Calculated properties

At the r²SCAN level, the (001) surface of Nb3MoRu (Cmcm) (9.0 Å film) shows a density of states within about 0.2 eV of the Fermi energy of 0.759 states/eV per atom.

At the PBEsol level, Eu₂O₂S (P-3m1) shows a density of states within about 0.2 eV of the Fermi energy of 1.862 states/eV per atom, a spin polarization P close to the Fermi level of 100 % and a largest local magnetic moment (spin contribution) of 6.099 μ_B.

According to r2SCAN+SOC, antimony on the tungsten site (Sb_W) (site 3 of 3) in W₃V₂C₂N₃ (P3m1) (1-in-12 replacement) has a density of states within about 0.4 eV of the Fermi energy of 0.267 states/eV per atom.

According to LDA+U, chromium on the vanadium site (Cr_V) in strontium vanadium oxide SrV₂O₅ (Pmmn) (1-in-8 replacement) has a cell spin magnetic moment of 1 μ_B and a largest local magnetic moment (spin contribution) of 2.015 μ_B.

According to r²SCAN, the lithium barium aluminum fluoride LiBaAlF₆ (P312) has an average volume per atom of 13.9 Å3/atom. Experimentally, LiBaAlF6 (P21/c) has a volume of 12.84 Å³/atom (296 K, diffraction).

At the rVV10 level, a sheet of ordered PtS₀.₅SeTe₀.₅ (P2₁) (1L) shows a hole effective mass (harmonic mean over directions) of 0.728 m0.

At the MS-PBEl level, Chevrel phase CeMo6Se8 (R-3) shows a theoretical maximum gap around the Fermi energy of 0.263 eV and a theoretical HOMO-LUMO energy gap ΔEHL of 0.263 eV.

At the r2SCAN+rVV10 level, a neutral manganese-site vacancy (V_Mn) in barium iridium manganese oxide Ba₂IrMnO₆ (Fm-3m) (40-atom simulation cell, with respect to the elemental phases) shows a formation energy E_f of 4.97 eV.

According to r²SCAN, intermetallic Sc₃Au₂Al₂Zn₂ (Cm) (remark: doubtful: the cell and its end members may not have kept one structure) has a mixing energy relative to Sc₃Au₂Zn₄ and Sc₃Au₂Al₄ in the C2/m structure of -7.871 meV/atom.

At the rVV10 level, a sheet of Zr3S2Se4 (C2/m) (3 layers) shows an electron affinity of 5.36 eV.

According to r²SCAN, the (10-10) surface plane of intermetallic Pt₅Ni (P-62m) (12.2 Å slab) (remark: doubtful) has a surface energy of 1.96 J m⁻².

At the PBEsol level, silicon on the aluminum site (Si_Al) (next to 9 Al and 3 Mo) in intermetallic MoAl₅ (R-3c) (1-in-40 replacement) shows a density of states within about 0.4 eV of the Fermi energy of 0.286 states/eV per atom.

According to LDA, the neutral silicon self-interstitial (Siᵢ) in zinc silicon nitride (R3m) (28-atom simulation cell, with respect to the elemental phases) (remark: doubtful: it includes the strain energy of another functional's geometry) has a formation energy E_f of 3.08 eV.

At the r²SCAN level, a neutral zinc antisite on the scandium site (Zn_Sc) (13-fold site) in intermetallic YSc₂Zn (P4mm) (32-atom simulation cell, with respect to the elemental phases) shows a formation energy E_f of 0.01 eV.

At the HSE06 level, the barium rhodium germanide BaRh₃Ge₂ (Imma) shows a density of states within about 0.4 eV of the Fermi energy of 0.311 states/eV per atom.

According to r²SCAN, VWMo2Si8 (Cmm2) has a lattice parameter along the a axis of 4.508 Å, a length of lattice vector b of 7.802 Å, a unit-cell edge length c of 9.001 Å, a crystallographic density Dx of 6.833 g/cm3, an average nearest-neighbor distance of 2.575 Å and a separation of the closest pair of atoms of 2.556 Å.